DFT results

We ran SevenNet-0 (machine-learned potential) on barium silicide (P4₃32) (-0.75% biaxial strain in the (001) plane) and found that its mean atomic volume is 25.8 Å3/atom. Experimentally, unstrained BaSi2 (P-3m1) has a volume of 25.20 Å³/atom (diffraction).
We ran rigid-ion Morse (force field) on BaCaTi₂O₆ (barium calcium titanium oxide) (P4/mmm) and found that its mean atomic volume is 12.1 Å3/atom.
When AISe (P3m1) is calculated with LDA, the mean atomic volume is 26.9 Å3/atom. Measurements on AgInSe2 (I-42d) find a volume of 27.27 Å³/atom (diffraction).
We ran MACE-MPA-0 (machine-learned potential) on intermetallic Co₂Cu₂Ni (P1) and found that its mean atomic volume is 11.3 Å3/atom.
We ran LDA on SrPdBr₆ (strontium palladium bromide) (R3̄) (-1% uniaxial strain along [1-100]) and found that its mean atomic volume is 27.6 Å3/atom.
When wurtzite-derived β-copper(I) gallium oxide (-2.4% uniaxial strain along [001]) is calculated with r2SCAN, the mean atomic volume is 11.8 Å3/atom. In the lab, unstrained CuGaO2 (Pna21) shows a volume of 11.90 Å³/atom (293 K, diffraction).
We ran MACE-MPA-0+D3(BJ) (machine-learned potential) on C₂₂H₈NiO₆S₁₂ (P2₁/c) (at 1.5 GPa) and found that its mean atomic volume is 13.8 Å3/atom. Measurements on C22H8NiO6S12 (P21/c) at ambient pressure find a volume of 14.38 Å³/atom (290 K, diffraction).
We ran MACE-MPA-0 (machine-learned potential) on Zr₄AgC₂Bi (P6̄m2) and found that its mean atomic volume is 18.2 Å3/atom.
When InGa₃Al₂N₆ (indium gallium aluminum nitride) (C222) is calculated with PET-OMAD-S (machine-learned potential), the mean atomic volume is 11.7 Å3/atom.
When Ag₄WO₅ (silver tungsten oxide) (I4/m) is calculated with PBEsol, the mean atomic volume is 13.3 Å3/atom.
When C₁₀H₈N₂S (P1̄) (at 1.5 GPa) is calculated with HSE06+D3(BJ), the mean atomic volume is 9.2 Å3/atom. Measurements on C10H8N2S (P-1) at ambient pressure find a volume of 10.49 Å³/atom (120 K, diffraction).
When RbCoBiCl6 (P312) (spins ferromagnetic) is calculated with PBEsol, the mean atomic volume is 30.6 Å3/atom.
We ran rVV10 on In₃Te₄ (indium telluride) (R3̄m) (+0.8% uniaxial strain along [1-100]) and found that its mean atomic volume is 32.5 Å3/atom.
When intermetallic TaNb₂W₅ (Amm2) is calculated with PET-MAD-S 1.6 (machine-learned potential), the mean atomic volume is 16.7 Å3/atom.
When Ti2FeCo2 (Immm) (-2% uniaxial strain along [001]) is calculated with SevenNet-l3i5 (machine-learned potential), the mean atomic volume is 13.5 Å3/atom.
We ran r²SCAN+D3(BJ) on Na₂La₂SbCl₅ (I4/mmm) (at 1 GPa) and found that its mean atomic volume is 32.3 Å3/atom.
We ran PBEsol on AgCuSnTe₃ (silver copper tin telluride) (P2₁/m) (-0.8% uniaxial strain along [100]) and found that its mean atomic volume is 25.1 Å3/atom.
We ran SevenNet-l3i5+D3(BJ) (machine-learned potential) on rhombohedral tungsten(IV) sulfide (+0.5% uniaxial strain along [1-100]) and found that its mean atomic volume is 17.4 Å3/atom. In the lab, unstrained WS2 (R3m) shows a volume of 17.74 Å³/atom (diffraction).
When intermetallic TiAu₄ (I4/m) is calculated with PBEsol, the mean atomic volume is 16.5 Å3/atom.
When V₃B₄ (vanadium boride) (Immm) (at 6 GPa) is calculated with r²SCAN-L, the mean atomic volume is 8.3 Å3/atom. Measurements on V3B4 (Immm) at ambient pressure find a volume of 8.62 Å³/atom (295 K, diffraction).
We ran PBEsol on SnGe3S2Te2 (R-3m) and found that its mean atomic volume is 23.4 Å3/atom.
We ran PBEsol on WTi2Mo2C5 (R3m) and found that its mean atomic volume is 10.1 Å3/atom.
We ran PBEsol on TaWHf₂C₄ (tantalum tungsten hafnium carbide) (C2/m) and found that its mean atomic volume is 11.3 Å3/atom.
We ran HSE06 on La₂PbTiO₆ (lanthanum lead titanium oxide) (R3) and found that its mean atomic volume is 15.6 Å3/atom.
We ran SevenNet-0+D3(BJ) (machine-learned potential) on ordered Sc₂Se₁.₅Te₁.₅ (R3̄m) and found that its mean atomic volume is 25.5 Å3/atom.
When Zr2Sn3S2Se8 (P3m1) is calculated with r²SCAN+D3(BJ), the mean atomic volume is 25.4 Å3/atom.
We ran rev-vdW-DF2 on I₂Br (C2) (+1% uniaxial strain along [100]) and found that its mean atomic volume is 39.3 Å3/atom.
We ran r2SCAN on Mg6SnO8 (Fm-3m) (-0.75% biaxial strain in the (001) plane) and found that its mean atomic volume is 10.2 Å3/atom.
When intermetallic NbCu₃ (Fm3̄m) is calculated with PET-MAD-S 1.6 (machine-learned potential), the mean atomic volume is 13.2 Å3/atom.
When RbMg₄Sb₃ (rubidium magnesium antimonide) (P4/mmm) (-1% uniaxial strain along [001]) is calculated with PBE0, the mean atomic volume is 31.0 Å3/atom.
When manganese(II) molybdate (P4/nbm) is calculated with r2SCAN (remark: not the ground state), the mean atomic volume is 11.1 Å3/atom. When MnMoO4 (C2/m) is measured, the volume is 14.23 Å³/atom (diffraction).
We ran r²SCAN+D3(BJ) on copper difluoride (Cmce) (remark: not the ground state) and found that its mean atomic volume is 11.2 Å3/atom. When CuF2 (P21/c) is measured, the volume is 11.57 Å³/atom (diffraction).